DFT results

crystal, symmetry, system, measured, theory, remark, result
SnHfNb2S8, "P3m1, #156", -, -, r²SCAN+D3(BJ), -, DOS within ~0.4 eV of EF 0.326 states/eV per atom
rock-salt NbC, Fm-3m, "(001) surface, 8.9 Å film", NbC (Fm-3m): work function = 3.8 eV, DFT (PBE), -, work function 3.6 eV
Ba3SSe2, "P-6m2, #187", -, -, HSEsol, -, theoretical widest band gap in the vicinity of the Fermi level 2.829 eV; theoretical HOMO-LUMO energy gap ΔEHL 2.829 eV
Sn4PbS3Te2, R3m, "(11-20) surface, 8.6 Å film", -, PW91, -, CBM depth below vacuum 3.5 eV
rhombohedral bismuth(III) selenide, -, -, "band gap = 0.3 eV (rhombohedral, single crystal)", r2SCAN meta-GGA, -, theoretical minimum direct energy gap 0.389 eV
Mg2CdZnS4, "R-3m, #166", "chlorine replacing sulfur (Cl_S) (next to 3 Cd and 3 Mg), doped with 25% chlorine", -, DFT (PBEsol), doubtful, total magnetization of the cell 0.250 μ_B; max. atomic spin moment ms 0.063 μ_B
Ag4LiZn3, "Im-3m, #229", -, -, PBE+D3(BJ), -, DOS within ~0.4 eV of EF 0.290 states/eV per atom
OsCoSb4, "P2/m, #10", "(110) face, 11.3 Å slab", -, DFT-LDA, -, DOS within ~0.2 eV of EF 0.553 states/eV per atom
TaNb2C3, "I4/mmm, #139", "(001) face, 13.4 Å slab", -, DFT (PBE), -, surface energy 1.4 J m-2
cuprite copper(I) oxide, -, "magnesium replacing copper (Mg_Cu), 1 out of 16", -, r2SCAN meta-GGA, -, energy of substitution -1.3 eV
BaMoS4, "I4_1/a, #88", -, -, PET-OMat-S (machine-learned potential), -, cell volume per atom 29 A^3/atom
ordered Mg0.5Zn0.5O, "R3m, #160", "(11-20) face, 8.1 Å slab", -, DFT (PBEsol), -, IP 5.5 eV
In, Fm-3m, -, In (I4/mmm): volume = 25.49 Å³/atom (diffraction), DFT-LDA, -, cell volume per atom 24 A^3/atom
GeSiN2O, "P2_1, #4", "(001) face, 19.2 Å slab", -, DFT (PBEsol), -, surface energy 1.6 J m-2
NiCuIn, P3m1, -, -, PET-OMat-S (machine-learned potential), -, frequency of the lowest Γ-point optical mode (negative values denote imaginary frequencies) 73.43 cm⁻¹
PtRu2GaAl2, "Cmmm, #65", "(100) face, 8.5 Å slab", -, DFT (PBE), -, work function 4.8 eV